Simulation summary

TaNbMo₂ in Fm-3m was studied in PET-OMat-S (machine-learned potential), where its ΔE_f equals -0.1 eV per atom.

Within r²SCAN, IrRhAl₂ in P3m1 is found to have a ΔE_f of -0.4 eV per atom.

A15 Mo₃Si was studied in GGA-PBE, where its ΔE_f equals -0.3 eV per atom. Measurements on Mo3Si (Pm-3n) find a formation enthalpy of -125.2 kJ/mol (298 K, combustion calorimetry).

Ga₂InP₃ in P3m1 was studied in PET-OMAD-S (machine-learned potential), where its ΔE_f equals -0.3 eV per atom.

Ga₂InAs₂Sb in I-4m2 was studied in GGA-PBE, where its ΔE_f equals -0.2 eV per atom.

Within PET-OMAD-S (machine-learned potential), BeHgS2 in P-4m2 is found to have a ΔE_f of -0.6 eV per atom.

AuCuIn in F-43m was studied in PET-MAD-S 1.6 (machine-learned potential), where its ΔE_f equals 0.0 eV per atom.

AlBP2 in R3m was studied in PET-OMAD-S (machine-learned potential), where its ΔE_f equals -0.2 eV per atom.

TaAl in P-3m1 was studied in GGA-PBE, where its ΔE_f equals 0.0 eV per atom. Experiment gives TaAl (phase not stated) a formation enthalpy of -19.2 kcal/mol (298 K).

Within GGA-PBEsol, C15 CaPd₂ in Fd-3m is found to have a ΔE_f of -0.7 eV per atom.

Ti₂TaNbC₄ in P4/mmm was studied in MACE-MPA-0 (machine-learned potential), where its ΔE_f equals -0.8 eV per atom.

Within PET-OMat-S (machine-learned potential), TiTaNbC₃ in I4mm is found to have a ΔE_f of -0.7 eV per atom.

TiVB₂ in P4/mmm was studied in GGA-PBEsol, where its ΔE_f equals -0.4 eV per atom.

Ni₃Hf₂S₂ in R-3m was studied in r²SCAN, where its ΔE_f equals -0.6 eV per atom.

Within rev-vdW-DF2, SrAg₂Si₂ in I4/mmm is found to have a ΔE_f of -0.3 eV per atom.

PtCoNiAl3 in P4mm was studied in GGA-PBE, where its ΔE_f equals -0.7 eV per atom.

Hg₄TeS₃ in P-43m was studied in r²SCAN (remark: doubtful: it includes the strain energy of another functional's geometry), where its ΔE_f equals -0.2 eV per atom.

MgBNi3 in Pm-3m was studied in GGA-PBEsol, where its ΔE_f equals -0.3 eV per atom.

Within PET-OMAD-S (machine-learned potential), L12 LaTl₃ is found to have a ΔE_f of -0.3 eV per atom. In experiments on it, the formation enthalpy is -181 kJ/mol, or -0.468 eV/atom (AuCu3 type, 298 K, calorimetry).

NaBiTe₂ in R-3m was studied in rev-vdW-DF2, where its ΔE_f equals -0.6 eV per atom.

Within GGA-PBEsol, MgSnO2 in R3m is found to have a ΔE_f of -1.7 eV per atom.

Within r²SCAN, ScAuGe in P6₃mc is found to have a ΔE_f of -0.8 eV per atom.

CaPb₂P₂ in P-3m1 was studied in PET-MAD-S 1.6 (machine-learned potential), where its ΔE_f equals -0.6 eV per atom.

Within r²SCAN, SrCP₂ in R-3m is found to have a ΔE_f of -0.2 eV per atom.